Calculated properties

Ba3Nb4O12 [I4/mmm]; r2SCAN; E_form -3.12 eV atom⁻¹
orthorhombic Ge₂Hg₃Te₈Tl₂ [#16]; r2SCAN+rVV10; E_form -0.16 eV atom⁻¹
monoclinic CsO₅TcV [#11]; r2SCAN+U; E_form -2.12 eV atom⁻¹
orthorhombic CsLaTe₃Zn [#63]; r2SCAN; E_form -1.38 eV atom⁻¹
orthorhombic AuF₁₂Mn₂Rb₃ [#25]; r2SCAN+U; E_form -2.58 eV atom⁻¹
LaCu3Mn4O12 [P1]; r2SCAN; E_form -1.87 eV atom⁻¹
CaCl2 [R-3m]; r2SCAN+rVV10; E_form -2.78 eV atom⁻¹ [experiment: CaCl2 (Pnnm): formation enthalpy = -795.7 kJ/mol (298 K, experimental value from the JANAF tables)]
TiMn6Ir6 [Cmmm]; r2SCAN; E_form -0.49 eV atom⁻¹
cubic Co₂FeZr [#225]; r2SCAN; E_form -0.18 eV atom⁻¹
P2O2F4 [P21/m]; r2SCAN+rVV10; E_form -2.43 eV atom⁻¹
hexagonal HgS₂Zr [#194], NM calculation; r2SCAN; E_form -1.32 eV atom⁻¹
Er2RhPd [P4/mmm]; r2SCAN; E_form -0.98 eV atom⁻¹
tetragonal CrO₆Re₂ [#136]; r2SCAN; E_form -1.85 eV atom⁻¹
tetragonal strontium hafnium oxide; r2SCAN+U; E_form -3.73 eV atom⁻¹ [experiment: SrHfO3 (monoclinic): formation enthalpy = -3.6972 eV/atom (298 K)]
orthorhombic As₅GeNi₃ [#31]; r2SCAN; E_form -0.24 eV atom⁻¹
hexagonal Ru₂SbU [#194]; PBE; E_form -0.21 eV atom⁻¹
EuCoO3 [Pnma]; r2SCAN; E_form -2.25 eV atom⁻¹
CsBF4 [F-43m]; PBE; E_form -3.02 eV atom⁻¹ [experiment: CsBF4 (Pnma): formation enthalpy = -1888 kJ/mol (298.15 K, National Bureau of Standards critical evaluation of thermochemical measurements)]
orthorhombic AsLa₅NiSn [#69]; r2SCAN; E_form -0.78 eV atom⁻¹
trigonal ClPd₃Se₅ [#157]; r2SCAN+rVV10; E_form -0.36 eV atom⁻¹
hexagonal CoFe₃LuSc [#186]; r2SCAN; E_form -0.18 eV atom⁻¹
triclinic F₂MnNa₂O₄S [#2]; r2SCAN; E_form -2.24 eV atom⁻¹
triclinic Ba₂H₅O₉P₃ [#1], NM calculation; r2SCAN; E_form -2.05 eV atom⁻¹
rhombohedral MnMo₂O₇ [#148]; PBE+U; E_form -2.05 eV atom⁻¹
SrGeF6 [R-3]; HSE06; E_form -3.21 eV atom⁻¹
monoclinic HMn₂O₄ [#6]; r2SCAN+U; E_form -1.75 eV atom⁻¹
hexagonal Hg₃Sr [#194]; r2SCAN+rVV10; E_form -0.48 eV atom⁻¹
hexagonal BNb₃Ni₃Si₂ [#189]; PBE; E_form -0.53 eV atom⁻¹
orthorhombic Cs₂NaS₄Ta [#70]; HSE06; E_form -1.37 eV atom⁻¹
CrRhF6 [R-3]; PBE; E_form -2.07 eV atom⁻¹
orthorhombic barium monoferrite [#40]; r2SCAN+U; E_form -2.16 eV atom⁻¹
tetragonal CoFeSnTi [#129]; r2SCAN; E_form -0.25 eV atom⁻¹